Calculated properties

La4Mo3O12 [P-1] / r²SCAN+U / formation energy -3.0 eV per atom
CsTi3O6 [Cmcm] / r2SCAN meta-GGA / formation energy -3.1 eV per atom
CsRhGeSe₂S₂ [R3] / r2SCAN meta-GGA / formation energy -0.7 eV per atom
LiCrF₆ [Pna2₁] / r²SCAN+U+rVV10 / formation energy -2.5 eV per atom
Tl₂HgCdInTa₃O₁₄ [C2/c] / DFT (PBEsol) / formation energy -1.9 eV per atom
Li3N [P63/m] / r2SCAN meta-GGA / formation energy -0.4 eV per atom [lab value: Li3N (P6/mmm): formation enthalpy -170 kJ/mol (by oxide melt drop solution calorimetry)]
Ba₂CaO₂F₂ [I4/mmm] / r2SCAN meta-GGA / formation energy -3.3 eV per atom
La₂ZnNiO₆ [P2₁/c] / r²SCAN+U / formation energy -2.6 eV per atom
Y₃₂RhBi₁₅Sb₁₆ [Pm3̄m] / r2SCAN meta-GGA / formation energy -1.2 eV per atom
La5Bi3 [P63/mcm] / r²SCAN+rVV10 / formation energy -1.0 eV per atom
ZnO (zinc oxide) [I4̄3d] / HSE06 hybrid DFT / formation energy -1.4 eV per atom [lab value: ZnO (wurtzite, P63mc): formation enthalpy -350 kJ/mol, or -1.81 eV/atom (300 K)]
Ba₁₃LaAcSn₁₃O₄₂ [P1] / DFT (PBEsol) / formation energy -2.4 eV per atom
LuTh₂SiC [Cmcm] / r2SCAN meta-GGA / formation energy -0.5 eV per atom
Hf3Pb2N2 [R-3m] / r2SCAN meta-GGA / formation energy -1.1 eV per atom
Ag₃In₂(PO₄)₃ [R3̄c] / HSE06 hybrid DFT / formation energy -1.7 eV per atom
Hf₃Pb₂C₂ [P6̄m2] / r2SCAN meta-GGA / formation energy -0.7 eV per atom
Ta2O5 [I41/amd] / r2SCAN meta-GGA / formation energy -3.1 eV per atom [lab value: Ta2O5 (phase not stated): formation enthalpy -488.8 kcal/mol, or -3.028 eV/atom (298 K, combustion calorimetry)]
Mn₃Ni₁₂Au [P4/mmm] / r2SCAN meta-GGA / formation energy -0.1 eV per atom
NaSnP [R3m] / r²SCAN+rVV10 / formation energy -0.4 eV per atom
AlReO5 [P-43m] / DFT (PBEsol) / formation energy -2.0 eV per atom
Rh₂NbAl [I4/mmm] / revTPSS / formation energy -0.7 eV per atom
MgGeN₂ (magnesium germanium nitride) [I4̄2d] / r2SCAN meta-GGA / formation energy -0.7 eV per atom
BaCdHfTe₄ [Ama2] / r²SCAN+rVV10 / formation energy -1.1 eV per atom
Au2Ta12N11 [P63/mmc] / r2SCAN meta-GGA / formation energy -1.1 eV per atom